Computed values

Within Meep, on r2SCAN, trigonal In3Te2 (space group P-3m1) is found to have a wire grid polarizer contrast ratio at 248 nm of 15.4 dB and a wire-grid polarizer transmittance at 248 nm of 42 %.

Within r2SCAN's bands fitted to HSE06's (with spin-orbit coupling), rhombohedral SnBi2Se4 (space group R-3m) is found to have a band gap used in the calculation (HSE06 with spin-orbit coupling) of 0.07 eV.

Within PBEsol, the (021) surface of Sc3Co2Ge3 (space group Cmcm) (no spin) is found to have a specific surface energy of 1.57 J m-2.

CaB2C6 (space group P6/mmm) (temperature: 300) was studied in r2SCAN+rVV10, where its 4ph scattering rate Γ_4ph normalised by the total rate for heat-carrying modes at 300 K (BTE with r2SCAN force constants) equals 5.0 % and its phonon mean free path at 50% cumulative lattice thermal conductivity at 300 K (BTE, r2SCAN) equals 49.8 nm.

monoclinic Pt2CuS4 (space group P2/m) was studied in HSE06, where its calculated min. direct gap equals 1.35 eV and its calculated E_g (with SOC) equals 0.98 eV.

Within r2SCAN, rhombohedral NbZr4C5 (space group R-3m) is found to have a bulk modulus K of 246 GPa.

Within r2SCAN+DMFT at 600 K with no U on the anions, orthorhombic Mn3Se2S4 (space group Pbca) (double counting: following, bands: r2scan, kelvin: 600, wavelength: 633) is found to have a 633 nm optical reflectivity within DMFT of 27 %, an absorption coefficient at a wavelength of 633 nm from dynamical mean-field theory of 18.6 per μm, an E(α = 5 μm⁻¹) in DMFT (insulator) of 1.1 eV and an α_sol (200 nm insulator film, DMFT) of 79 %.

cubic potassium hexafluorogallate (space group Fm-3m) was studied in r2SCAN with independent particles and HSE06's gap, at long wavelengths, where its zero-frequency birefringence at the independent-particle level equals 0.000 and its n(0) (IPA) equals 1.40.

Within r2SCAN, monoclinic CuZr2Ge2 (space group C2/m) is found to have a volume per atom of 17.2 A^3/atom.

double perovskite strontium copper tungstate was studied in r2SCAN+U, where its volume per atom equals 12.4 A^3/atom. In experiments on Sr2CuWO6 (I4/m), the volume is 12.40 Å³/atom (diffraction).

Within r2SCAN, monoclinic Ca2Ge3O8 (space group C2/m) (temperature: 300) is found to have a largest eigenvalue of κ_lat (r2SCAN, phonon BTE, T = 300 K) of 9.88 W/(m·K), a mean κ_lat at 300 K with no phonon–isotope scattering (r2SCAN phonon BTE) of 7.57 W/(m·K), a 4ph scattering rate Γ_4ph normalised by the total rate for heat-carrying modes at 300 K (BTE with r2SCAN force constants) of 7.2 %, a phonon mean free path at 50% cumulative lattice thermal conductivity at 300 K (BTE, r2SCAN) of 42.5 nm, a BTE-calculated LTC along the a axis at 300 K using r2SCAN of 7.36 W/(m·K) and a lattice contribution to the thermal conductivity along b at 300 K (Boltzmann transport, r2SCAN meta-GGA) of 6.04 W/(m·K).

Within r2SCANh, AgBi3O6 (space group P2/m) is found to have a magnetic moment per atom of 0.00 μ_B/atom.

Within r2SCAN, DyFe2SiC (space group Cmcm) is found to have a density of 7.73 g/cm3, a formation energy ΔE_cp relative to the most competing phases of -17 meV/atom and an electronic DOS g(E_F) of 0.35 per eV per atom.

trigonal AlBiTeO6 (space group P312) was studied in DD-RSH-CAM with spin-orbit coupling, where its offset of the lowest direct gap above the band gap calculated with DD-RSH-CAM equals 0.04 eV.

Within HSE06, hexagonal In2SrP2 (space group P6_3/mmc) is found to have a lattice thermal conductivity (LTC) along the highest-LTC direction, HSE06-BTE, 300 K of 7.70 W/(m·K).

Within r2SCAN, orthorhombic ZnLa3O(0 1 0) surface (space group Cmcm) is found to have a work function of 2.86 eV.